formula  symmetry  method  remark  result  expt.
CsPt5SnTe2  Cmmm  r2SCAN  -  specific surface energy of the easiest face in its most favourable termination 0.25 J m⁻²; Φ (lowest-energy face, lowest-energy termination) 0.90 eV  -
Sr3Pb2SnTe6  #12  r2SCAN  -  ΔE_f -1.20 eV/atom  -
Li2Pt2B  #127  r2SCAN  -  volume per atom 13.6 Å³ per atom  -
Fe2N  Pnnm  r2SCAN  -  shear modulus 98 GPa; E 247 GPa  -
CaMgSbCl  #166  r2SCAN+rVV10  -  shear modulus 24 GPa; E 62 GPa  -
MnGeF8  C2/m  r2SCAN+rVV10  -  ΔE_f -2.57 eV/atom  -
Sr8Cu4(NO4)(AsO4)7  Pm  r2SCAN+U  -  shear modulus 22 GPa; E 59 GPa  -
MoB2S4  #174  r2SCAN+rVV10  -  volume per atom 16.1 Å³ per atom  -
LaBiO4(11-1) surface  #13  r2SCAN+rVV10  about 0.3 eV less on a face of like energy  semilocal ionisation potential IP = E_vac − E_V 7.12 eV; electron affinity E_ea calculated with a semilocal XC functional 5.51 eV  -
Ni3V2O8  P4332  HSE06  -  calculated bandgap energy 4.00 eV  Ni3V2O8 (Kagome staircase, Cmce): band gap = 2.29 eV (single crystal, 300 K, optical absorption)
Mg7GeMo16O56  P1  HSE06  -  calculated electronic band gap E_g with SOC included 3.35 eV; D_calc 3.36 g/cm^3; formation energy with respect to competing phases 28 meV atom⁻¹  -
Ac2SiSe  #141  r2SCAN  -  volume per atom 33.5 Å³ per atom  -